Calculated properties

With WC, we obtain for tetragonal Ag₄AsI (I4/mmm, tetragonal) a DOS within ~0.2 eV of E_F of 0.373 states/eV per atom.
With PBE, we obtain for hexagonal CdZnAsF (P-6m2, hexagonal) (external pressure of 6 GPa) a DOS within ~0.2 eV of E_F of 0.131 states/eV per atom.
With r2SCAN, we obtain for monoclinic GeSi₃C₃Sn (Pm, monoclinic) (external pressure of 10 GPa) a DOS within ~0.2 eV of E_F of 0.090 states/eV per atom.
Calculations on BaPd2CSe (P4mm) (+2% biaxial strain in the (100) plane, other dimensions held) with PBEsol yield a DOS within ~0.2 eV of E_F of 0.359 states/eV per atom, an E_strain of 5.848 meV per atom and an average of the two in-plane principal stresses (tension taken as positive) of 2.654 GPa.
With PBEsol, we obtain for rhombohedral TiNbCSi (R3m, rhombohedral) a DOS within ~0.2 eV of E_F of 0.584 states/eV per atom and a mean magnitude of the group velocity on the Fermi surface of 4.258 10⁵ m/s.
Calculations on hexagonal TaNbN₂ (tantalum niobium nitride) (P-6m2, hexagonal) with PBE yield a DOS within ~0.2 eV of E_F of 0.069 states/eV per atom, a G_H of 232.3 GPa, a Young's modulus (Voigt–Reuss–Hill average) of 563.6 GPa, an elastic stiffness coefficient c11 of 610.5 GPa, an elastic stiffness coefficient c12 of 200.7 GPa and an elastic stiffness coefficient c13 of 133.4 GPa.
Calculations on tetragonal Y₂PCl₃ (P4/mmm, tetragonal) with PBEsol yield a DOS within ~0.2 eV of E_F of 0.237 states/eV per atom.
Calculations on orthorhombic Co₂RuSi₆ (cobalt ruthenium silicide) (Immm, orthorhombic) with PBE yield a DOS within ~0.2 eV of E_F of 0.470 states/eV per atom.
Calculations on Pd4Sn2Si3 (Amm2) (on the lattice of Pd4Ge2Si3) with r2SCAN yield a DOS within ~0.2 eV of E_F of 0.364 states/eV per atom.
With LAK, we obtain for orthorhombic Hf₂ZrTaSi₄ (hafnium zirconium tantalum silicide) (Pmm2, orthorhombic) a DOS within ~0.2 eV of E_F of 0.392 states/eV per atom.
Calculations on HfVSe4 (Cmmm) (+1% uniaxial strain along [100]) with PBEsol yield a DOS within ~0.2 eV of E_F of 0.649 states/eV per atom, a near-E_F spin polarization of 83.31 %, a largest atomic spin magnetic moment of 1.180 Bohr magnetons, an E_strain of 0.967 meV per atom and a uniaxial stress σ (positive in tension) of 1.115 GPa.
Calculations on antiperovskite Co₃SnC (Pm-3m, cubic) (biaxial ε_∥ = -1.2%, (001) plane) with LDA yield a DOS within ~0.2 eV of E_F of 1.023 states/eV per atom, a near-E_F spin polarization of 9.93 % and a largest atomic spin magnetic moment of 0.352 Bohr magnetons.
Calculations on Pd (Fm-3m) with PBEsol yield a DOS within ~0.2 eV of E_F of 2.141 states/eV per atom and a mean magnitude of the group velocity on the Fermi surface of 2.955 10⁵ m/s.
Calculations on hexagonal GaSe (gallium selenide) (P6₃/mmc, hexagonal) (atoms initially in the NiAs-type arrangement) with r2SCAN+D3(BJ) yield a DOS within ~0.2 eV of E_F of 0.269 states/eV per atom, a mean magnitude of the group velocity on the Fermi surface of 8.747 10⁵ m/s and an E − E(P-6m2) of 276.4 meV per atom.
With LDA, we obtain for cubic NbP (niobium phosphide) (Fm-3m, cubic) a DOS within ~0.2 eV of E_F of 0.702 states/eV per atom and a mean magnitude of the group velocity on the Fermi surface of 6.928 10⁵ m/s.
Calculations on trigonal NbPI (P3m1, trigonal) with PBEsol yield a DOS within ~0.2 eV of E_F of 1.018 states/eV per atom and a mean magnitude of the group velocity on the Fermi surface of 2.964 10⁵ m/s.
With PBEsol, we obtain for orthorhombic TaNbAsP (Pmm2, orthorhombic) (biaxial ε_∥ = +0.75%, (001) plane) (remark: doubtful) a DOS within ~0.2 eV of E_F of 0.100 states/eV per atom.
Calculations on orthorhombic WVC₂ (tungsten vanadium carbide) (Pmm2, orthorhombic) (biaxial ε_∥ = +1%, (001) plane) with PBE yield a DOS within ~0.2 eV of E_F of 0.734 states/eV per atom and a mean magnitude of the group velocity on the Fermi surface of 3.020 10⁵ m/s.
Calculations on AuIn4 (C2/m) (+1.6% uniaxial strain along [010]) with PBEsol yield a DOS within ~0.2 eV of E_F of 0.406 states/eV per atom, an E_strain of 0.813 meV per atom and a uniaxial stress σ (positive in tension) of 0.407 GPa.
With PBEsol, we obtain for Cd2ZrSiO6 (Fm-3m) (remark: doubtful) a DOS within ~0.2 eV of E_F of 0.017 states/eV per atom.
Calculations on trigonal Co-Ni-Sn compound Co₂NiSn₆ (P-3m1, trigonal) with PBE yield a DOS within ~0.2 eV of E_F of 0.427 states/eV per atom.
With PBE, we obtain for cubic Ag-Hg compound Ag₃Hg (Pm-3m, cubic) (with the lattice vectors of Ti₃Hg) a DOS within ~0.2 eV of E_F of 0.253 states/eV per atom, a mean magnitude of the group velocity on the Fermi surface of 13.45 10⁵ m/s, a G_H of 30.36 GPa, a Young's modulus (Voigt–Reuss–Hill average) of 83.90 GPa, an elastic stiffness coefficient c11 of 139.1 GPa and an elastic stiffness coefficient c12 of 107.6 GPa.
Calculations on trigonal MgAl₂CGe (P3m1, trigonal) (external pressure of 6 GPa) with PBEsol yield a DOS within ~0.2 eV of E_F of 0.194 states/eV per atom.
With PBEsol, we obtain for hcp Re a DOS within ~0.2 eV of E_F of 0.788 states/eV per atom, a G_H of 190.2 GPa, a Young's modulus (Voigt–Reuss–Hill average) of 491.4 GPa, an elastic stiffness coefficient c11 of 656.5 GPa, an elastic stiffness coefficient c12 of 285.9 GPa and an elastic stiffness coefficient c13 of 234.1 GPa. When it is measured, the shear modulus is 178 GPa, the Young's modulus is 466 GPa (hcp), the C11 is 612.5 GPa (single crystal, 300 K), the C12 is 273 GPa (single crystal) and the C13 is 195.9 GPa (hexagonal, single crystal, 293 K, ultrasonic).
Calculations on monoclinic Ni₄SiGe₃ (Pm, monoclinic) (ε_[100] = +1%, uniaxial) with PBE yield a DOS within ~0.2 eV of E_F of 0.290 states/eV per atom, an E_strain of 0.622 meV per atom and a uniaxial stress σ (positive in tension) of 1.450 GPa.
Calculations on rhombohedral CdPbO₃ (cadmium lead oxide) (R32, rhombohedral) with MS2 (remark: doubtful) yield a DOS within ~0.2 eV of E_F of 0.046 states/eV per atom.
With PBE, we obtain for BaCu3O4 (Cmmm) a DOS within ~0.2 eV of E_F of 0.385 states/eV per atom.
Calculations on tetragonal BaSrIrO₄ (barium strontium iridium oxide) (I4mm, tetragonal) with PBE yield a DOS within ~0.2 eV of E_F of 0.527 states/eV per atom.
Calculations on orthorhombic ZrVSiGe (Pmm2, orthorhombic) (with the lattice vectors of ZrTiSiGe) with PBE yield a DOS within ~0.2 eV of E_F of 0.600 states/eV per atom.
With r2SCAN, we obtain for hexagonal ScZn₂Te₃H (P-6m2, hexagonal) (with the lattice vectors of ScZn₂Te₃F) a DOS within ~0.2 eV of E_F of 0.095 states/eV per atom.
With r2SCAN+rVV10, we obtain for trigonal HfTe₂ (hafnium telluride) (P-3m1, trigonal) a DOS within ~0.2 eV of E_F of 0.142 states/eV per atom.
Calculations on orthorhombic Fe-Mn-Pd-Ni compound FeMnPdNi (Pmmm, orthorhombic) (ε_[010] = -2%, uniaxial) with PBE yield a DOS within ~0.2 eV of E_F of 1.037 states/eV per atom, a mean magnitude of the group velocity on the Fermi surface of 3.144 10⁵ m/s, a near-E_F spin polarization of -54.33 %, a largest atomic spin magnetic moment of 3.463 Bohr magnetons, an E_strain of 1.373 meV per atom and a uniaxial stress σ (positive in tension) of -1.613 GPa.